First-principles data

HgCaRb2F6 [Fm-3m] / LDA / calculated band gap: 3.51 eV
SC16 GaAs [Pa-3], under uniaxial strain of -1.5% in the [111] direction / r²SCAN / energy relative to the unstrained cell: 1.752 meV/atom / uniaxial stress, positive in tension: -1.839 GPa
V3CuO8 [C2/m], (010) plane strained biaxially by -1% / HSE (remark: doubtful) / calculated band gap: 2.32 eV
GeBiSbTe4, freestanding sheet, strained +3.6% along both in-plane axes / HLE17 (remark: doubtful) / electron affinity: 6.49 eV
SnNS3 [R-3], -3.6% axial strain along [11-20] at fixed cross-section / r2SCAN+rVV10 / calculated band gap: 0.00 eV
C2H6Cl5SeTa [Cmc2_1], under 1 GPa / rVV10 / hole mass (harmonic mean over directions): 3.018 m_e
alpha-SnSe [Pnma], -0.75% uniaxial strain along [001] / HSE / calculated smallest direct gap: 1.394 eV [experiment: unstrained SnSe (orthorhombic layered Pmcn, Pnma): smallest direct gap 1.05 eV (300 K, polarised white-light reflection/transmission)]
SnHfSr3O7 [I4mm] / r²SCAN / formation energy: -3.11 eV/atom